compound & experiment & theory & cell volume per atom [A^3/atom] \\
\hline
cubic In2Ge2O7 & In2Ge2O7 (C2/m): volume 12.73 Å³/atom (300 K, diffraction) & r2SCAN+rVV10 & 10.4 \\